{"compound": "Tl2TeO3", "space_group": "Pmn21", "method": "DFT (r2SCAN)", "cell volume per atom [Å³/atom]": 21.7, "experiment": "Tl2TeO3 (Pban): volume = 20.07 Å³/atom (diffraction)"}
{"compound": "Gd2NpO6", "space_group": "Immm", "method": "DFT (r2SCAN)", "cell volume per atom [Å³/atom]": 12.9}
{"compound": "tetragonal CsRbBr6", "space_group": "I422", "method": "DFT (r2SCAN)", "cell volume per atom [Å³/atom]": 39.8}
{"compound": "hexagonal Zr6AgBi2", "space_group": "P-62m", "method": "DFT (PBEsol)", "cell volume per atom [Å³/atom]": 22.4}
{"compound": "tetragonal TaON", "space_group": "I4_1md", "method": "DFT (r2SCAN)", "cell volume per atom [Å³/atom]": 13.1, "experiment": "TaON (P21/c): volume = 10.66 Å³/atom (diffraction)"}
{"compound": "orthorhombic NiSnSe", "space_group": "Pca2_1", "method": "r2SCAN+rVV10", "cell volume per atom [Å³/atom]": 18.3}
{"compound": "tetragonal NH4BF4", "space_group": "P-4", "method": "r2SCAN+rVV10", "cell volume per atom [Å³/atom]": 9.8, "experiment": "NH4BF4 (Pnma): volume = 9.38 Å³/atom (diffraction)"}
{"compound": "sulvanite Cu3VS4", "method": "DFT (r2SCAN)", "cell volume per atom [Å³/atom]": 19.4, "experiment": "volume = 19.59 Å³/atom (diffraction)"}
{"compound": "monoclinic TeSeO4", "space_group": "P2_1", "method": "r2SCAN+rVV10", "cell volume per atom [Å³/atom]": 14.1, "experiment": "TeSeO4 (P1): volume = 15.14 Å³/atom (diffraction)"}
{"compound": "rhombohedral LiBeF3", "space_group": "R-3", "method": "r2SCAN+rVV10", "cell volume per atom [Å³/atom]": 14.2}
{"compound": "hexagonal CeNiGa", "space_group": "P-62m", "method": "DFT (r2SCAN)", "cell volume per atom [Å³/atom]": 17.9}
{"compound": "Ra3Pd2PtCd3", "space_group": "P-62m", "method": "DFT (r2SCAN)", "cell volume per atom [Å³/atom]": 28.6}
{"compound": "trigonal NaCa2AuBi2", "space_group": "P3m1", "method": "DFT (r2SCAN)", "cell volume per atom [Å³/atom]": 27.7}
{"compound": "rhombohedral LiMgCuSi2", "space_group": "R3m", "method": "DFT (PBE)", "cell volume per atom [Å³/atom]": 16.4}
{"compound": "cubic AuHgP", "space_group": "F-43m", "method": "r2SCAN+rVV10", "cell volume per atom [Å³/atom]": 20.2}
{"compound": "triclinic BaAl2TeBr6", "space_group": "P1", "method": "r2SCAN+rVV10", "cell volume per atom [Å³/atom]": 35.1}